Simulation summary

[r²SCAN] Co₁₈Cu₂Fe₁₀Ga₁₃NbNi₄ (Pm): K0 = 182 GPa
[r²SCAN] GeIrSe (P2₁/c): average volume per atom = 18.0 A^3/atom
[r²SCAN] La2ThTe3 (Immm): shear modulus μ = 22 GPa, Young's modulus E = 60 GPa
[the study of adsorption in HSE06+D4 (starting from r2SCAN's structures)] As₄Cs₄NiPt (100) (C2/m), slab: large: adsorption energy E_ads of CO calculated using HSE06 with the D4 dispersion correction = -0.76 eV
[r²SCAN] CoRu₃ (P-6m2): mass per unit volume = 11.62 g/cm³, ΔE vs. competing phases = 108 meV atom⁻¹, cohesive energy of the solid = 5.80 eV/atom, density of states at the Fermi level = 0.81 per eV per atom
[r²SCAN] Ti2CoAl3 (R-3m), (12-32) surface: surface energy per unit area = 1.97 J m⁻²
[r²SCAN] CoCuSn₂Y₂ (P2₁/m): average volume per atom = 21.2 A^3/atom
[r²SCAN] O₆P₂V (C2/c): mass per unit volume = 3.33 g/cm³, ΔE vs. competing phases = 40 meV atom⁻¹, cohesive energy of the solid = 5.53 eV/atom
[r²SCAN] InMg₂Pt (P6₃/mmc): formation energy from the elements = -0.61 eV/atom
[r²SCAN] Pd₁₂Ti (310) (Im-3): surface energy per unit area = 1.61 J m⁻²
[HSE06] BH₃NO₄P (P3): calculated band gap = 8.01 eV
[r²SCAN] Ag₃TaTe₄ (100) (P-43m): ionisation energy = 4.47 eV
[HSE06] orthorhombic zinc germanium nitride (Pna2₁): calculated band gap = 3.25 eV; vs experiment: band gap = 3.4 eV (photoluminescence)
[optB86b-vdW] GeAs2Se (Pmc21): formation energy from the elements = -0.03 eV/atom
[r²SCAN] As₈SbSi₂Te₆Y (P-1): average volume per atom = 32.8 A^3/atom
[PBEsol] Hf₂O₁₂Rb₄SbScSn (P3m1): formation energy from the elements = -2.40 eV/atom
[r2SCAN+rVV10] germanium difluoride (GeF₂) (P2₁2₁2₁): formation energy from the elements = -2.20 eV/atom; vs experiment: formation enthalpy = -157.35 kcal/mol (298 K)
[an estimate of Ce³⁺'s light (r2SCAN+U ΔSCF and a learned potential's force constants, scaled to measurement)] Ca₂N₈Si₅ (P2₁): estimated Eem (Ce³⁺, 5d→4f) = 2.54 eV
[r²SCAN] Pt₇Sc (Cmmm): magnetization M = 0.00 Bohr magnetons per atom
[r2SCAN+D4] O₉Te₄ (R-3): average volume per atom = 14.1 A^3/atom; vs experiment: volume = 13.97 Å³/atom (diffraction)
[HSE06] SrNdGaO4 (Aem2) (remark: 4f levels left out): calculated band gap = 5.14 eV
[HSE06] O₁₂Sc₇Y (C2/c): formation energy from the elements = -3.72 eV/atom
[r²SCAN] Fe₂Nb (311) (Fd-3m): surface energy per unit area = 2.67 J m⁻²
[r²SCAN] Na₂O₆TeZn₂ (C222₁): K0 = 88 GPa
[r²SCAN] C₂Hf₂LaN₂Ta (R-3m): magnetization M = 0.00 Bohr magnetons per atom
[r²SCAN] AlCuLi (10-11) (P-3m1): surface energy per unit area = 0.94 J m⁻²
[r2SCAN+U] BiLaO₃ (P-43m): shear modulus μ = 36 GPa, Young's modulus E = 91 GPa
[r²SCAN] AlGeSi₂W₂ (Aem2): magnetization M = 0.00 Bohr magnetons per atom
[r²SCAN] Al₂O₅Sr₃Te (P4/mmm): calculated band gap = 1.15 eV
[r2SCAN+U] AsKNi₂O₇Ti (R-3): max. atomic moment = 1.72 μ_B, μ0M = 0.00 T, ferromagnetic stabilization energy relative to the lowest competing magnetic order = -1 meV per magnetic atom
[r²SCAN] MoO₆RbV (Pnma): formation energy from the elements = -2.33 eV/atom
[r²SCAN] Cu3Nb2O8 (P-1): max. atomic moment = 0.66 μ_B, μ0M = 0.00 T, ferromagnetic stabilization energy relative to the lowest competing magnetic order = -11 meV per magnetic atom; vs experiment: ordered moment = 0.89 μB (for Cu, the larger of two copper sites' moments, at 1.6 K, by neutron diffraction, on a powder)